Simulation summary

With PET-OMat-S (machine-learned potential), we obtain for the (100) orthorhombic IrNiGaBi surface in Pmn2₁ (7.8 Å thin film) a surface energy per unit area of 0.80 J/m2. With GGA-PBE, we obtain for the (010) baddeleyite-type hafnia surface (10.4 Å thin film) a calculated band gap of 1.79 eV. Experiment gives bulk HfO2 (P21/c) a band gap of 5.9 eV. With GGA-PBEsol, we obtain for the (110) cubic CsKSe surface in F-43m (14.2 Å thin film) a conduction band minimum below the vacuum level of 1.72 eV. Calculations on Au substituting for Co (4-fold site) in Ti4Co7Ge6 in Im-3m (14.3% Au) with r²SCAN yield a DOS within ~0.4 eV of E_F of 0.604 states/eV per atom, a spin polarisation in the vicinity of the Fermi level of 25.20 %, a cell spin magnetic moment of 5.051 μ_B and a maximum local spin moment of 1.151 μ_B. With DFT-LDA, we obtain for orthorhombic YScN₂ in Pmmn a ΔE_f of -2.15 eV atom⁻¹. Calculations on an Oᵢ× center in rhombohedral ordered AlP₀.₄As₀.₆ in R3m (simulation box of 40 atoms) with SCAN yield a calculated largest energy gap near the Fermi level of 1.570 eV and a calculated energy gap between occupied and unoccupied states of 1.570 eV. Calculations on the (11-20) wurtzite mercury sulfide surface (4.2 Å thin film) with GGA-PBE yield a conduction band minimum below the vacuum level of 4.09 eV. With MS2, we obtain for the (100) orthorhombic ordered In₀.₄Al₀.₆As surface in Imm2 (4.1 Å thin film) a conduction band minimum below the vacuum level of 3.65 eV. With LAK, we obtain for the (110) B1 cadmium oxide surface (11.7 Å thin film) an E_vac − E_F of 4.99 eV. With GGA-PBE, we obtain for a Pt(Pd) center (site 2 of 3) in orthorhombic SrZrPd₄Ga₄ in Cmm2 (1 of 12 replaced) a lattice parameter a of 5.913 angstrom, a b of 5.919 angstrom, a lattice constant c of 10.79 angstrom, a ⟨d⟩ from the doped site to its 5 NNs of 2.588 angstrom and a relative change in mean atomic volume of -0.002 %. With DFT-LDA, we obtain for cubic Mo₆CoIr in Pm-3 a DOS within ~0.4 eV of E_F of 1.183 states/eV per atom, a spin polarisation in the vicinity of the Fermi level of -6.76 % and a maximum local spin moment of 1.089 μ_B. With GGA-PBEsol, we obtain for the (001) pyrite-type tin dioxide surface in Pa-3 (10.3 Å thin film) a surface energy per unit area of 1.59 J/m2. With PBE+D3(BJ), we obtain for the (010) surface of In3PAsSb in Imm2 (4.4 Å film) a conduction band minimum below the vacuum level of 3.75 eV. With r²SCAN, we obtain for tetragonal SrCaPb₂Ti₄O₁₂ in I4/mmm (remark: doubtful: the cell and its end members may not have kept one structure) a mixing energy relative to SrPbTi₂O₆ and CaPbTi₂O₆ in the P4/mmm structure of 0.772 meV atom⁻¹. With optB88-vdW, we obtain for orthorhombic Cd₂ZnTe₃ in Imm2 a calculated band gap of 0.89 eV. With PBE0@PBE, we obtain for a Cd(Zn)× center (site 2 of 2) in monoclinic MgCdZn₄O₆ in P2/m (simulation box of 24 atoms) a calculated largest energy gap near the Fermi level of 2.850 eV and a calculated energy gap between occupied and unoccupied states of 2.850 eV. Calculations on monoclinic OsFe₃B₄ in Pm with GGA-PBE yield a mean separation ⟨d⟩ between iron and its 7 closest neighbors of 2.196 angstrom. With r²SCAN, we obtain for monoclinic Si₃Ge₂C₇ in Cm a density of 3.832 g/cm³, a mean nearest-neighbor separation of 1.714 angstrom, a lattice parameter a of 13.02 angstrom, a b of 2.820 angstrom, a lattice constant c of 7.532 angstrom and a conventional unit cell angle β of 100.7 deg. Calculations on a Ga(P)× center (site 2 of 6) in triclinic InGa₄AlP₆ in P1 (simulation box of 24 atoms) with GGA-PBE yield a cell spin magnetic moment of 0.000 μ_B and a maximum local spin moment of 0.000 μ_B. Calculations on hexagonal Fe₆Sn₃Si₂Ge in P-6m2 with PET-OMat-S (machine-learned potential) yield a cell volume per atom of 15.7 Å^3/atom. With GGA-PBEsol, we obtain for the (001) monoclinic ordered W₀.₄Mo₀.₆ surface in C2/m (8.1 Å thin film) a surface energy per unit area of 3.76 J/m2. With GGA-PBEsol, we obtain for the (110) orthorhombic ordered Ta₀.₅Nb₀.₅P surface in Pmm2 (8.2 Å thin film) a mean nearest-neighbor separation of 2.461 angstrom, a separation of the film's two opposite outermost atomic planes of 7.278 angstrom and a minimum interatomic distance of 2.369 angstrom. With DFT-LDA, we obtain for the (001) surface of rock-salt NaCl in Fm-3m (11.2 Å film) (remark: doubtful: it includes the strain energy of another functional's geometry) a surface energy per unit area of 0.25 J/m2. Experimentally, the (001) surface of NaCl (Fm-3m) has a surface energy of 0.3 J/m² ((001) face, extrapolated to 0 K, cleavage or contact angle). With rev-vdW-DF2, we obtain for a free-standing 2D crystal of rhombohedral BiSbSeTe₂ in R3m (1 layer thick) (remark: doubtful) a conduction band minimum below the vacuum level of 4.62 eV. Calculations on BaAl4 in I4/mmm with GGA-PBE yield a DOS within ~0.2 eV of E_F of 0.266 states/eV per atom. Calculations on tetragonal AgPt in P4/mmm with r²SCAN+rVV10 (remark: doubtful: it includes the strain energy of another functional's geometry) yield a mixing enthalpy (reference states: Pt and Ag, both in space group Fm-3m) of 24.35 meV atom⁻¹. Calculations on the (010) monoclinic TiPdSi₂ surface in P2₁/m (7.0 Å thin film) with PET-OMat-S (machine-learned potential) yield a surface energy per unit area of 1.27 J/m2. With r²SCAN, we obtain for the (100) tetragonal WTiO₄ surface in I-4m2 (7.8 Å thin film) (remark: doubtful: it includes the strain energy of another functional's geometry) a surface energy per unit area of 1.01 J/m2. Calculations on a Bi(Nb) center (next to 6 N) in trigonal TaNb₂CN₂ in P3m1 (with 25% bismuth) with RPBE yield a DOS within ~0.4 eV of E_F of 0.491 states/eV per atom. Calculations on monoclinic Zn₂SnSiN₄ in Pc with PET-OMAD-S (machine-learned potential) yield a compression modulus of 166 GPa. With GGA-PBE, we obtain for orthorhombic ordered Zr₀.₅Ti₀.₅Si in Pmn2₁ a DOS within ~0.2 eV of E_F of 0.309 states/eV per atom. Calculations on the (110) surface of thortveitite-type In2Ge2O7 in C2/m (16.0 Å film) with GGA-PBEsol yield an IP of 7.41 eV.